crystal	symmetry	system	functional	result	experimental value
Rb<sub>3</sub>GaO<sub>3</sub>	C2/m	-	HSE06@PBE	calculated E<sub>g</sub> (direct) 4.257 eV	-
Mg2Zn3O5	Imm2	-	DFT-HSE06	calculated bandgap energy 3.13 eV	Zn0.6Mg0.4O (alloy, wurtzite, P63mc): optical gap = 4.35 eV (film, 298 K, approximate, excitonic absorption edge, barrier layers, optical transmittance)
monoclinic hafnium oxide	P2<sub>1</sub>/c	-1% biaxial strain in the (100) plane	DFT-PBE	a-axis length 5.206 Å; unit cell dimension b 5.165 Å; c-axis length 5.289 Å; ρ 9.974 g/cm3; average nearest-neighbour interatomic distance 2.087 Å; minimum first-shell distance around Hf 2.055 Å	HfO2 (P21/c): a = 5.116, b = 5.172, c = 5.295 Å (on the paper's own axes); unstrained HfO2 (monoclinic, P21/c): density = 10050 kg/m³
IGZO	R3m	-	DFT-PBE	electron effective mass 0.18 m₀	InGaZnO4 (amorphous): electron mass = 0.34 m_e